SnIrHf in F-43m, no. 216 was studied in LDA, where its volume equals 20.3 Å³ per atom.

TaMgSb in P4/nmm, no. 129 was studied in r2SCAN, where its volume equals 21.2 Å³ per atom.

Within HSE06+D3, ordered BeTe0.75S0.25 in Pm, no. 6 is found to have a volume of 21.7 Å³ per atom.

When ZnS (P63mc) is measured, the volume is 19.81 Å³/atom (diffraction). Within PBEsol+D3(BJ), ZnS (zinc monosulfide) in P42/mnm, no. 136 is found to have a volume of 19.7 Å³ per atom.

Within HSE06, SrCuGa in P63/mmc is found to have a volume of 24.7 Å³ per atom.

Within PBEsol, Sn2Be2SSe3 in P3m1 is found to have a volume of 23.2 Å³ per atom.

Within r2SCAN, Al5In2P3As4 in R3m, no. 160 is found to have a volume of 23.3 Å³ per atom.

Within HSE06, ZrIrSb in F-43m is found to have a volume of 20.9 Å³ per atom.

As measured, Ga2O3 (C2/m) at ambient pressure has a volume of 10.44 Å³/atom (273 K, diffraction). Ga2O3 (gallium sesquioxide) in R-3, no. 148 (at 9 GPa) was studied in PBEsol, where its volume equals 9.7 Å³ per atom.

pyrite-type SiN2 (-1.2% biaxial strain in the (001) plane) was studied in PBEsol, where its volume equals 7.2 Å³ per atom.

CsCl-type CaPd in Pm-3m was studied in LDA, where its volume equals 20.0 Å³ per atom.

Zn5MgTe6 in P3m1, no. 156 was studied in PBEsol+U, where its volume equals 28.3 Å³ per atom.

As measured, WS2 (R3m) has a volume of 17.74 Å³/atom (diffraction). Within HSE06+D3, 3R-tungsten(IV) sulfide in R3m, no. 160 is found to have a volume of 18.0 Å³ per atom.

Rb2InScS4 in P-3m1 was studied in vdW-DF-cx, where its volume equals 24.4 Å³ per atom.

PtRuCaSi2 in I-4m2, no. 119 was studied in MS1, where its volume equals 16.8 Å³ per atom.

Within SevenNet-0 (machine-learned potential), ordered In0.5Al0.5N in R-3m, no. 166 is found to have a volume of 10.8 Å³ per atom.